## Mn5Ga [Cmmm], (131) surface
r²SCAN results
specific surface energy: 1.43 J/m^2

## CaAl12Si4O27 [P-3]
r2SCAN+rVV10 results
elastic shear modulus: 143 GPa
Young's modulus of elasticity: 356 GPa

## Ho2V2O7 [Fd-3m]
r2SCAN+U+rVV10 results
V/N: 11.2 A^3/atom

## La11V4O26 [P-1]
r²SCAN results
bulk modulus B0: 94 GPa

## Sr5(BO3)3Cl [C2221]
PBE0 results
theoretical direct band gap: 6.48 eV
density: 4.077 g/cm3
decomposition energy ΔEd (compound minus competing phases): 4 meV/atom

## Hf5AgSn3 [P63/mcm]
r²SCAN results
density: 11.96 g/cm3
decomposition energy ΔEd (compound minus competing phases): 25 meV/atom
cohesive energy per atom: 5.33 eV atom⁻¹
DOS(EF): 0.63 per eV per atom

## LiCl [P63mc]
r2SCAN+rVV10 results
bulk modulus B0: 28 GPa
experimental value: LiCl (Fm-3m): bulk modulus = 29.8 GPa

## RbBr4 [P1]
r2SCAN+rVV10 results
magnetic moment: 0.00 μB per atom

## KF [Fm-3m]
r²SCAN results
V/N: 18.8 A^3/atom
experimental value: volume = 19.11 Å³/atom (diffraction)

## SrSi6N8 [Imm2]
r²SCAN results
bulk modulus B0: 162 GPa

## zinc-blende GaAs [F-43m], (110) surface
r²SCAN results
specific surface energy: 0.72 J/m^2
experimental value: surface energy = 0.86 J/m² (zinc-blende, (110) face)

## AuBe5-type HfNi5
OFR2 results
density: 10.96 g/cm3
DOS(EF): 1.09 per eV per atom

## Cs4CrSe4 [P42/nmc]
r2SCAN+rVV10 results
bulk modulus B0: 18 GPa

## BeSiAsP [I212121]
r²SCAN results
magnetic moment: 0.00 μB per atom

## K2NiF4-type Ca2GeO4 [I4/mmm]
HSE results
theoretical direct band gap: 5.61 eV

## Fe3PbSi2 [P6/mmm]
r²SCAN results
density: 7.91 g/cm3
decomposition energy ΔEd (compound minus competing phases): 275 meV/atom
cohesive energy per atom: 4.29 eV atom⁻¹
DOS(EF): 0.47 per eV per atom

## Na2Cu(SO4)2·6H2O [P21/c]
r2SCAN+U+rVV10 results
remark: the magnetic order is undecided
magnetic moment: 0.03 μB per atom

## Al2VO5 [Cmcm], transition: either
HSE06 fit to orders results
θCW (HSE06, fit to magnetic configurations): 12 K

## MnFe [Pmma]
r²SCAN results
maximum local magnetic moment: 3.62 μB
μ0M: 0.00 T
abs(P(EF)): 0.00 %

## NaAlTe2 [I4/mcm]
AFQMC on cohesion (against r2SCAN+rVV10) results
ΔE_coh (AFQMC − DFT): -0.08 eV atom⁻¹

## Ca2AsI [R-3m]
r²SCAN results
V/N: 31.0 A^3/atom
experimental value: volume = 31.10 Å³/atom (diffraction)

## iron monoboride [Cmcm]
r2SCAN+DMFT at 600 K with a fixed double counting results
smaller of the magnetic-ion shares of the valence and conduction band edge states in DMFT, taken as 0 when no gap exists or a wide band sets it: 0.00 %
mean persistent Fe moment (DMFT): 0.89 μB

## HfAsTe [Immm]
r2SCAN+rVV10 results
bulk modulus B0: 93 GPa

## chalcopyrite magnesium silicon arsenide
AFQMC on the volume (with the RPA's size correction) results
B_AFQMC: 68.2 GPa
AFQMC equilibrium volume: 23.32 A^3/atom
auxiliary-field quantum Monte Carlo correction to the volume: -0.3 %

## RbGa3 [I-4m2], (100) surface
r²SCAN results
work function Φ: 3.04 eV

## Ca2Fe7O11 [C2/m]
HSE results
magnetic moment: 0.00 μB per atom

## RaBiO2Cl [Cmcm]
r2SCAN+rVV10 results
V/N: 22.8 A^3/atom

## Ca2Ga2O5 [Ima2]
the RPA on the bulk modulus (on r2SCAN's orbitals) results
B_RPA: 147 GPa

## Y3ZnIn2 [P-3m1], (01-11) surface
r²SCAN results
work function Φ: 3.50 eV

## mullite-type Bi2Al4O9
HSE results
theoretical direct band gap: 4.10 eV

## CeRhGe [Pnma]
r²SCAN results
bulk modulus B0: 101 GPa

## Bi3FeO7 [P21]
PBEsol+DMFT at 600 K results
fraction of states at the poorer edge of the gap from a single magnetic species in dynamical mean-field theory: 3 %